First-principles data

When monoclinic LaTaO4 is calculated with MS2, the directional harmonic mean hole mass ⟨1/mh*⟩⁻¹ is 2.002 mₑ. We ran DFT-LDA on Cl3 Sc1 [R-3] (+4.5% isotropic strain within the (0001) plane) and found that its directional harmonic mean hole mass ⟨1/mh*⟩⁻¹ is 0.980 mₑ, its strain energy per atom is 13.70 meV per atom and its direction-averaged in-plane stress σip (positive for tension) is 2.421 GPa. When Ge1 Hf1 O8 Si2 [C2] is calculated with GGA-PBEsol (remark: doubtful), the directional harmonic mean hole mass ⟨1/mh*⟩⁻¹ is 2.875 mₑ. When As2 B3 Ga1 N2 [Pmm2] is calculated with r2SCAN+rVV10, the directional harmonic mean hole mass ⟨1/mh*⟩⁻¹ is 0.329 mₑ. When RbLiTa2O6 [Pmm2] is calculated with GGA-PBE (remark: doubtful), the directional harmonic mean hole mass ⟨1/mh*⟩⁻¹ is 1.812 mₑ. Experimentally, unstrained Li2MnO3 (monoclinic layered honeycomb, C2/m) has an ordered moment of 2.29 μB (single crystal, for Mn, 10 K, single-crystal neutron diffraction). We ran vdW-DF on layered Li2MnO3 [C2/m] (+1.5% isotropic strain within the (001) plane) and found that its directional harmonic mean hole mass ⟨1/mh*⟩⁻¹ is 3.001 mₑ and its maximum site-projected spin moment is 2.614 μ_B. We ran GGA-PBE on ordered Cd0.5Zn0.5SnO3 [R3] (+2.4% [0001]/[11-20] shear strain) (remark: doubtful) and found that its directional harmonic mean hole mass ⟨1/mh*⟩⁻¹ is 2.564 mₑ. We ran DFT-LDA on B2 KI (+0.8% isotropic strain within the (110) plane) (remark: doubtful) and found that its directional harmonic mean hole mass ⟨1/mh*⟩⁻¹ is 0.768 mₑ. When Ag1 Ge1 Li1 S3 [P21] is calculated with PBE+D3(BJ), the directional harmonic mean hole mass ⟨1/mh*⟩⁻¹ is 1.736 mₑ. When Cd2 Se1 Te2 Zn1 [P3m1] ((0001) plane strained biaxially by +1.5%, remaining dimensions unchanged) is calculated with GGA-PBE, the directional harmonic mean hole mass ⟨1/mh*⟩⁻¹ is 0.143 mₑ, the strain energy per atom is 4.089 meV per atom and the direction-averaged in-plane stress σip (positive for tension) is 1.338 GPa. We ran r2SCAN+rVV10 on ordered In0.5Sc0.25Al0.25N [Cm] (under uniaxial strain of +2% in the [100] direction, other dimensions fixed) and found that its directional harmonic mean hole mass ⟨1/mh*⟩⁻¹ is 1.447 mₑ, its strain energy per atom is 3.864 meV per atom and its uniaxial tensile stress (negative in compression) is 4.805 GPa. We ran GGA-PBEsol on CdMnSe2 [Pm] (remark: doubtful) and found that its directional harmonic mean hole mass ⟨1/mh*⟩⁻¹ is 0.395 mₑ. We ran GGA-PBE on ordered PbZr0.5Hf0.5O3 [Amm2] (remark: doubtful) and found that its directional harmonic mean hole mass ⟨1/mh*⟩⁻¹ is 0.538 mₑ. When I4 Zr1 [P-43m] ((001) plane strained biaxially by +2%, remaining dimensions unchanged) is calculated with rev-vdW-DF2 (remark: doubtful), the directional harmonic mean hole mass ⟨1/mh*⟩⁻¹ is 1.883 mₑ. We ran WC on BaAl2SnO6 [R32] (at 5 GPa) (remark: doubtful: the gap is so narrow that the bands may be inverted) and found that its directional harmonic mean hole mass ⟨1/mh*⟩⁻¹ is 0.993 mₑ. We ran GGA-PBE on a two-dimensional structure of In1 Te1 (in-plane εxx = εyy = +1%) and found that its directional harmonic mean hole mass ⟨1/mh*⟩⁻¹ is 2.457 mₑ, its strain energy per atom is 1.096 meV per atom and its average in-plane stress σ2D (+ tensile, − compressive) is 0.496 N/m. We ran optB88-vdW on C1 N2 Sr1 [R-3m] (cell parameters taken from CaCN2) and found that its directional harmonic mean hole mass ⟨1/mh*⟩⁻¹ is 0.726 mₑ. We ran GGA-PBE on Se2 Te5 Zn7 [R3m] (-0.8% isotropic strain within the (0001) plane) and found that its directional harmonic mean hole mass ⟨1/mh*⟩⁻¹ is 0.207 mₑ, its strain energy per atom is 1.208 meV per atom and its direction-averaged in-plane stress σip (positive for tension) is -0.801 GPa. We ran DFT-LDA on trigonal kalsilite (KAlSiO4) (-3% isotropic strain within the (0001) plane) and found that its directional harmonic mean hole mass ⟨1/mh*⟩⁻¹ is 1.809 mₑ. When Mo2 S4 Se2 W1 [P3m1] (under uniaxial strain of +2.25% in the [1-100] direction, other dimensions fixed) is calculated with GGA-PBE, the directional harmonic mean hole mass ⟨1/mh*⟩⁻¹ is 0.870 mₑ. We ran DFT-LDA on ordered Hf0.25Ti0.75O2 [P2/m] (-0.5% isotropic strain within the (100) plane) and found that its directional harmonic mean hole mass ⟨1/mh*⟩⁻¹ is 2.258 mₑ, its strain energy per atom is 0.584 meV per atom and its direction-averaged in-plane stress σip (positive for tension) is -1.570 GPa. When Na2PtH4 [I4/mmm] is calculated with DFT-LDA, the directional harmonic mean hole mass ⟨1/mh*⟩⁻¹ is 1.885 mₑ. We ran GGA-PBE on a two-dimensional structure of Mo1 S2 (uniaxially strained by +3% along a shortest lattice vector, transverse dimensions unchanged) and found that its directional harmonic mean hole mass ⟨1/mh*⟩⁻¹ is 2.250 mₑ, its strain energy per atom is 9.500 meV per atom and its uniaxial stress (tension positive) is 3.510 N/m. When Ga1 In1 S3 [R3c] is calculated with GGA-PBEsol, the directional harmonic mean hole mass ⟨1/mh*⟩⁻¹ is 0.611 mₑ, the polycrystalline shear modulus in the Voigt-Reuss-Hill approximation is 24.40 GPa, the E_Hill is 66.63 GPa, the elastic stiffness c11 is 135.6 GPa and the elastic stiffness c12 is 79.38 GPa.